At the MACE-MPA-0 (machine-learned potential) level, TiPd2NiSi4 (Pm) shows a bulk elastic modulus of 132 GPa.
At the AM05 level, cubic Na3SbS4 shows a directionally averaged hole effective mass (harmonic mean) of 0.941 m_e.
According to PBE+D3(BJ), WMoS2Te2 (P-6m2) (at 4 GPa) has a unit-cell edge length a of 3.260 Å, a c-axis lattice parameter of 12.51 Å, a density of 8.641 g cm⁻³, an average nearest-neighbor distance of 2.548 Å, a shortest Mo–neighbor distance in the first coordination shell of 2.669 Å and a longest Mo–neighbour distance in the first coordination sphere of 2.669 Å.
At the non-SCC DFTB+LJ (tight binding) level, a sheet of MoS2 (+1.6% uniaxial strain in its plane, at right angles to a shortest lattice vector, other dimensions held) shows a lowest zone-center optical phonon frequency (negative if imaginary) of 478.9 cm⁻¹.
At the WC level, Ba2CaOsO6 (Fm-3m) (+1% biaxial strain in the (111) plane) (remark: not the ground state) shows a density of electronic states g(E) within roughly 0.2 eV on either side of the Fermi level of 0.538 states/eV per atom, a spin polarization around the Fermi energy of 56.93 % and a largest atomic spin magnetic moment of 0.913 μB.
At the DFT (LDA) level, PbSrTi2O6 (Fm-3m) shows a ΔHf of -3.14 eV atom⁻¹.
According to DFT-PBEsol, Mo2Co2NiSi4 (P3m1) has a ΔHf of -0.25 eV atom⁻¹.
At the DFT (r2SCAN) level, orthorhombic RuB2 (remark: without LO-TO splitting) shows a highest-frequency Γ mode without LO–TO splitting of 828 cm⁻¹.
At the DFT-PBEsol level, WMoGeSi3 (Cm) (+2% biaxial strain in the (001) plane) shows a longest Mo–neighbour distance in the first coordination sphere of 2.717 Å and an ε⊥ (normal to the (001) plane) of -0.928 %.
At the DFT-PBE level, face-centered cubic Ni (spins ferromagnetic) shows a magnetic moment per atom of 0.66 μ_B/atom. As measured, Ni (fcc, Fm-3m) has a saturation moment per atom of 0.6 μB.
According to DFT-PBEsol, TaNbTe8 (P422) has a ΔHf of -0.31 eV atom⁻¹.
At the AM05 level, Sr2NbTiO6 (P4/mmm) (+2.25% shear strain between [110] and [001]) shows a density of electronic states g(E) within roughly 0.2 eV on either side of the Fermi level of 0.199 states/eV per atom.
At the DFT-PBE level, BC2N (Pmm2) (+3% uniaxial strain along [010]) shows a unit-cell edge length a of 2.538 Å, a b-axis length of 2.643 Å, a c-axis lattice parameter of 3.629 Å, a density of 3.332 g cm⁻³, an average nearest-neighbor distance of 1.550 Å and a shortest C–neighbor distance in the first coordination shell of 1.526 Å.
According to DFT (LDA), InGaSb2 (P3m1) has a bulk elastic modulus of 50 GPa.
According to DFT (r2SCAN), Sb (Im-3m) has a bulk elastic modulus of 65 GPa. In experiments on Sb (R-3m), the bulk modulus is 42 GPa (298 K).
According to r2SCAN+rVV10, YBr3 (C2/m) has a calculated Eg (direct) of 4.117 eV.
At the rSCAN level, NaAgIBr (R3m) shows an electron effective mass m* of 0.27 m_e.
According to WC, a 2D sheet of TlGaSSe (remark: without LO-TO splitting) has a highest-frequency Γ mode without LO–TO splitting of 272 cm⁻¹.
At the DFT (r2SCAN) level, LaThW2B8 (Amm2) (+0.75% biaxial strain in the (001) plane) shows a unit-cell edge length a of 3.775 Å, a b-axis length of 7.614 Å, a c-axis lattice parameter of 9.683 Å, a density of 9.845 g cm⁻³, an average nearest-neighbor distance of 2.065 Å and a shortest B–neighbor distance in the first coordination shell of 1.743 Å.
At the vdW-DF level, CoNiIn (P3m1) shows a density of electronic states g(E) within roughly 0.2 eV on either side of the Fermi level of 0.980 states/eV per atom, a spin polarization around the Fermi energy of -45.78 % and a largest atomic spin magnetic moment of 0.993 μB.
According to DFT (LDA), MgSnO2 (I4mm) has a ΔHf of -2.11 eV atom⁻¹.
According to DFT-PBE, Ga4PAs3 (R3m) has a calculated energy gap of 0.42 eV. Measurements on Ga4PAs3 (alloy, F-43m) find a band gap of 1.72 eV (film, photoluminescence).
At the mBJ level, Ba3HfSn2O9 (Pmmm) (on the lattice of Ba3HfTi2O9) shows a calculated energy gap of 3.49 eV.
At the DFT-PBE level, Ba2TiSnO6 (Pmm2) (+0.8% uniaxial strain along [001]) shows a calculated Eg (direct) of 2.181 eV.
According to DFT (LDA), TiNiCu (I4mm) (+1% uniaxial strain along [110]) has an average Poisson strain of -0.212 %.
At the DFT-PBE level, SrCo2P2 (I4/mmm) shows a magnetic moment per atom of 0.14 μ_B/atom.
At the PET-OMAD-S+D3(BJ) (machine-learned potential) level, Ga2AlAs3 (P3m1) (+3% biaxial strain in the (0001) plane, other dimensions held) (remark: without LO-TO splitting) shows a highest-frequency Γ mode without LO–TO splitting of 353 cm⁻¹.
At the revPBE level, Fe2NF (R-3m) shows a magnetic moment per atom of 0.75 μ_B/atom.
According to DFT-PBEsol, NiAs-type CrSb (spins alternating (0001) planes) has a volume per atom of 19.2 Å³/atom. As measured, CrSb (P63/mmc) has a volume of 19.88 Å³/atom (diffraction).
At the CHGNet 0.3.0 (machine-learned potential) level, InGaSc2N4 (R3m) (+1.5% biaxial strain in the (0001) plane) shows a volume per atom of 14.5 Å³/atom.
At the optB88-vdW level, BaSrTi2O6 (R3m) shows a calculated energy gap of 2.36 eV. Experiment gives Ba0.5Sr0.5TiO3 (alloy, Pm-3m) an optical gap of 3.2 eV (film, spin-coated at 8000 rpm on Si, annealed at 850 C, Tauc plot from reflectance).
According to GFN1-xTB (tight binding), wurtzite SiGe has a bulk elastic modulus of 76 GPa.